Calculated properties

At the DFT (r2SCAN) level, MgMn2Pd5 intermetallic in I4/mmm shows an interband part of Im ε(ω) at a photon energy of 0.5 eV of 67, an interband part of Im ε(ω) at a photon energy of 0.75 eV of 57, an interband part of Im ε(ω) at a photon energy of 1 eV of 29, an interband part of Im ε(ω) at a photon energy of 1.25 eV of 35, an interband part of Im ε(ω) at a photon energy of 1.5 eV of 34 and an interband part of Im ε(ω) at a photon energy of 2 eV of 28.
Experimentally, RbScSe2O6 (P63mc) has an optical gap of 4.9 eV (298 K, UV-vis diffuse reflectance). According to hybrid DFT (HSE06), RbScSe2O6 in P6_3mc has a computed direct gap E_g^dir of 5.95 eV and a computed band gap with SOC of 5.93 eV.
At the DFT (r2SCAN) level, Ti4ZnGe7 (titanium zinc germanide) in I-4m2 (remark: metallic, and in good metals electrons carry most of the heat) shows a Pugh's ductility index (B/G) of 1.41, a compressional wave velocity of 5.89 km/s, a shear-wave speed c_s of 3.56 km/s, a mean sound speed of 3.94 km/s, a θ_Debye of 466 K and a κ_ph,min of 1.1 W/m-K.
At the DFT (r2SCAN) level, Mg8Cu2Ag in C2/m shows a g(E_F) of 0.29 per eV per atom.